First-principles data

Nb2GaSb3 (space group P-4m2); DFT (r2SCAN) (remark: without LO-TO splitting); ω_max(Γ): 243 cm-1
Na2ZnSnSe2S2 (space group C2, #5); DFT (r2SCAN) (remark: doubtful); reciprocal of the direction-averaged inverse hole effective mass: 1.556 m0
CsLuO2 (space group P63/mmc, #194); r2SCAN+D3(BJ)-ATM; formation energy per atom: -2.92 eV per atom
YLu3C2F4 (space group Cm, #8); DFT (r2SCAN); static relative permittivity: 23.6
AgIn2NiBiSb (space group C2, #5), under 8 GPa pressure; MACE-MPA-0 (machine-learned potential); lowest optical phonon frequency at Γ (imaginary shown as negative): 32.80 cm-1
In7Sn3 (space group C2/m, #12); DFT (r2SCAN); D(E) averaged from about 0.2 eV below to about 0.2 eV above EF: 0.458 states/eV per atom
GaAl5P6 (space group P-4m2, #115), under 1 GPa pressure; DFT (r2SCAN); a-axis length: 3.855 Å; c-axis lattice parameter: 16.33 Å; crystal density: 2.671 g/cm3; ⟨dNN⟩: 2.359 Å; d_min(Al–first shell): 2.357 Å; longest Al–X distance (X = first-shell neighbor): 2.361 Å
B19 MoIr; MS1; computed electronic band gap: 0.00 eV; vs experiment: band gap 0 eV (a metal, no gap)
SrLuAuS3 (space group Cmcm); MS1; reciprocal of the direction-averaged inverse hole effective mass: 0.697 m0
InGa2P2As (space group Cm, #8); DFT-LDA (remark: doubtful: it includes the strain energy of another functional's geometry); formation energy per atom: -0.30 eV per atom
MnP-type WP (space group Pnma, #62), ε_[100] = -2%, uniaxial; DFT (r2SCAN); λep: 0.499; mean free path of electrons at 300 K: 4.367 nm; vs experiment: unstrained WP (Pnma): electron–phonon coupling constant 0.453 (single crystal, by McMillan's formula, McMillan formula)
YMn2Al2C (space group P4/mmm, #123); DFT (r2SCAN); D(E) averaged from about 0.4 eV below to about 0.4 eV above EF: 0.419 states/eV per atom; spin polarization P close to the Fermi level: -13.25 %; max. atomic spin moment ms: 1.529 μB